Task: estimate the PBE result for silicon carbide (No. 166).
Answer: cell volume per atom 11.1 Å^3/atom
Experimentally, SiC (27-layer polytype, R3m) has a volume of 10.34 Å³/atom (diffraction).